DFT results

DFT (PBEsol) gives Al2In2NPAs2 (space group Amm2) a volume of 21.0 A^3/atom.
r2SCAN meta-GGA gives tetragonal Ga3PSb2 (space group I-4m2, No. 119) (at 1.5 GPa) a frequency of the lowest Γ-point optical mode (negative values denote imaginary frequencies) of 67.61 1/cm, a lattice thermal conductivity at room temperature, averaged over x, y and z of 21.18 W/mK, a lattice thermal conductivity κ_⊥ (normal to c) at room temperature of 23.04 W/mK and a directionally averaged lattice thermal conductivity at room temperature without isotope scattering of 21.72 W/mK.
DFT (PBEsol) gives tetragonal ordered NaBeAs0.25P0.75 (space group I4mm, No. 107) (remark: doubtful) a conduction-band effective mass of 0.42 m_e.
DFT (PBEsol) predicts that orthorhombic B3N2P (space group Imm2, No. 44) (under biaxial strain of -1% in the (100) plane) has an E_strained − E_unstrained of 3.691 meV per atom and a mean in-plane stress σ_∥ (positive = tensile) of -7.706 GPa.
HSE06 hybrid DFT gives tetragonal SrCdIn2Ge (space group I4mm, No. 107) a volume of 26.9 A^3/atom.
DFT (PBEsol) gives MgTiGa2 (space group P4/mmm) (remark: without LO-TO splitting) a highest optical phonon frequency at Γ of 325 1/cm.
MACE-MPA-0 (machine-learned potential) predicts that Sr4HfPbO8 (space group P2/m) has a formation enthalpy of -2.76 eV per atom.
optB86b-vdW gives monoclinic HfSn2S5Se (space group Cm, No. 8) (remark: doubtful) a m_h* (harmonic average over directions) of 0.371 m_e.
r2SCAN meta-GGA gives monoclinic Sn2Si3C3 (space group Pm, No. 6) (under biaxial strain of +0.5% in the (100) plane) a N(E) within ~0.2 eV of E_F of 0.174 states/eV per atom, an E_strained − E_unstrained of 0.450 meV per atom and a mean in-plane stress σ_∥ (positive = tensile) of 0.941 GPa.
In experiments on Y2O3 (Ia-3), the band gap is 5.6 eV (approximate value). HSE06 hybrid DFT gives orthorhombic Y2O3 (space group Pbcn, No. 60) a calculated E_gap of 5.99 eV.
DD-RSH-CAM predicts that Ga2Sc2BN5 (space group Imm2) (on the lattice of Ga2Al2BN5) has a calculated minimum vertical band gap of 3.876 eV.
MACE-MPA-0 (machine-learned potential) predicts that hexagonal CaAg3B (space group P-6m2, No. 187) has an elastic stiffness coefficient c44 of 8.85 GPa, a Poisson's ratio ν_H in the Hill approximation of 0.368, an aggregate compressional wave velocity V_P of 3.573 km/s, a v_t (polycrystal) of 1.634 km/s and an elastic Debye temperature θ_D of 206.3 K.
DFT-LDA gives tetragonal RhPt (space group P4/mmm, No. 123) a volume of 14.0 A^3/atom.
When unstrained Au (Fm-3m) is measured, the resistivity is 2.2 μΩ cm (bulk value), the resistivity is 2.35 μΩ cm (bulk) and the electron–phonon coupling constant is 0.13 (femtosecond pump-probe reflectivity). DFT (PBEsol) gives cubic Au (space group Fm-3m, No. 225) (+1.5% [111] uniaxial strain) a phonon resistivity ρ_ph perpendicular to c at room temperature of 2.384 μΩ-cm, a phonon-limited electrical resistivity ρ_c at room temperature of 2.550 μΩ-cm, a total EPC strength λ of 0.170 and a 300 K electron mean free path of 35.80 nm.
r²SCAN+D3(BJ) predicts that monoclinic SiSSe (space group P21/c, No. 14) has a formation enthalpy of -0.67 eV per atom.
rVV10 gives trigonal CuIn2SnBi (space group P3m1, No. 156) (in the unit cell of AuIn2SnBi) a N(E) within ~0.2 eV of E_F of 0.559 states/eV per atom.
r²SCAN+SOC predicts that Cd2SnSiAs4 (space group I-42m) (+3.6% uniaxial strain along [100]) has a N(E) within ~0.2 eV of E_F of 0.050 states/eV per atom.
optB88-vdW predicts that cubic ordered FrBa0.5Sr0.5F3 (space group Fm-3m, No. 225) has a calculated E_gap of 5.51 eV.
DFT-LDA predicts that stibnite Sb2S3 (space group Pnma) (remark: without LO-TO splitting) has a highest optical phonon frequency at Γ of 322 1/cm.
HSE06 hybrid DFT gives orthorhombic ordered ThSi0.5Ge0.5Se (space group Immm, No. 71) a N(E) within ~0.4 eV of E_F of 0.137 states/eV per atom and an ω_max(Γ) of the simulation cell of 308.9 1/cm.
DFT (PBEsol) gives Cr2MoMn (space group R-3m) (remark: doubtful) an elastic stiffness coefficient c13 of 143.4 GPa, an elastic stiffness coefficient c33 of 352.6 GPa, an elastic stiffness coefficient c44 of 127.5 GPa, an ω_max(Γ) of the simulation cell of 271.5 1/cm, a Poisson's ratio ν_H in the Hill approximation of 0.268 and an aggregate compressional wave velocity V_P of 6.508 km/s.
DFT-LDA gives tetragonal VPd5Zn (space group P4/mmm, No. 123) a N(E) within ~0.2 eV of E_F of 0.464 states/eV per atom.
PET-OMat-S (machine-learned potential) gives trigonal Al6N5As (space group P31m, No. 157) a frequency of the lowest Γ-point optical mode (negative values denote imaginary frequencies) of 167.4 1/cm, a lattice thermal conductivity at room temperature, averaged over x, y and z of 35.10 W/mK, a lattice thermal conductivity κ_⊥ (normal to c) at room temperature of 32.25 W/mK, a κ_L along the c axis at room temperature of 40.81 W/mK and a directionally averaged lattice thermal conductivity at room temperature without isotope scattering of 35.11 W/mK.
r2SCAN meta-GGA gives orthorhombic CaRu2P2 (space group Fmmm, No. 69) a N(E) within ~0.4 eV of E_F of 0.289 states/eV per atom.
DFT-LDA predicts that orthorhombic Pt2CuAl (space group Pmmm, No. 47) has a formation enthalpy of -0.70 eV per atom.
Experimentally, unstrained SrAg5 (P6/mmm) has a volume of 21.47 Å³/atom (diffraction). HSE06 hybrid DFT predicts that hexagonal SrAg5 (space group P6/mmm, No. 191) (under biaxial strain of -3% in the (11-20) plane) has a volume of 21.8 A^3/atom.
vdW-DF-cx gives hexagonal SrZnSi (space group P63/mmc, No. 194) a volume of 23.3 A^3/atom.
r²SCAN+D3(BJ) predicts that tetragonal ordered MgSi0.5Sn0.5 (space group I4/mmm, No. 139) has a N(E) within ~0.2 eV of E_F of 0.319 states/eV per atom and a Fermi velocity averaged over the Fermi surface of 11.63 10⁵ m/s.
DFT (PBEsol) predicts that trigonal Sr3Ga3Ge2SbO14 (space group P321, No. 150) (under biaxial strain of +3% in the (0001) plane, other dimensions fixed) has a calculated minimum vertical band gap of 2.978 eV.
PET-OMat-S (machine-learned potential) predicts that tetragonal Ac2SeSBr2 (space group P-4m2, No. 115) has a compression modulus of 43 GPa.
MS1 gives Ir3PtSn8 (space group Pm-3m) a volume of 21.3 A^3/atom.
PBEsol+D3 predicts that KCaBiI6 (space group P312) (-0.8% biaxial strain in the (0001) plane) has a calculated E_gap of 2.82 eV.